Simulation summary

With MACE-MPA-0 (machine-learned potential), we obtain for cubic Au<sub>7</sub>Fe [Im-3m, no. 229] a formation energy of 0.14 eV per atom.

With PBEsol, we obtain for orthorhombic VBiO<sub>4</sub> [Cmmm, no. 65] a formation energy of -1.69 eV per atom.

Calculations on monoclinic HfGeSi<sub>2</sub>O<sub>8</sub> [P2, no. 3] with PBE yield a formation energy of -2.46 eV per atom.

With PBE+U, we obtain for orthorhombic VCsO<sub>3</sub> [Pbcm, no. 57] a formation energy of -2.43 eV per atom.

When HfTiO4 (orthorhombic alpha-PbO2 type, disordered, Pbcn) is measured, the formation enthalpy is -2034 kJ/mol (powder, 298 K, oxide-melt solution calorimetry with tabulated oxide enthalpies). With r2SCAN, we obtain for HfTiO4 [P-421m] a formation energy of -3.61 eV per atom.

With MACE-MPA-0 (machine-learned potential), we obtain for rhombohedral ordered Sn<sub>2.5</sub>Ge<sub>0.5</sub>C<sub>2</sub> [R3m, no. 160] (remark: doubtful: it includes the strain energy of another functional's geometry) a formation energy of 0.71 eV per atom.

Calculations on monoclinic ordered In<sub>0.5</sub>Ga<sub>1.5</sub>O<sub>3</sub> [Pc, no. 7] with PBEsol yield a formation energy of -1.83 eV per atom.

Calculations on hexagonal LiS [P-62m, no. 189] with PET-OMat-S (machine-learned potential) yield a formation energy of -0.92 eV per atom.

With WC, we obtain for C15 CaIr2 [Fd-3m] (remark: doubtful: it includes the strain energy of another functional's geometry) a formation energy of -0.41 eV per atom.

Experiment gives NbN (ε, hexagonal, P63/mmc) a formation enthalpy of -236.6 kJ/mol. With PW91, we obtain for NbN [Fm-3m] a formation energy of -1.03 eV per atom.

Calculations on triclinic ordered Sc<sub>0.8</sub>Al<sub>0.1</sub>In<sub>0.1</sub>N [P-1, no. 2] with PBEsol (remark: doubtful: it includes the strain energy of another functional's geometry) yield a formation energy of -1.75 eV per atom.

In the lab, NbC (Fm-3m) shows a formation enthalpy of -138.1 kJ/mol (cubic, 298 K). With PBEsol, we obtain for rock-salt NbC [Fm-3m] a formation energy of -0.64 eV per atom.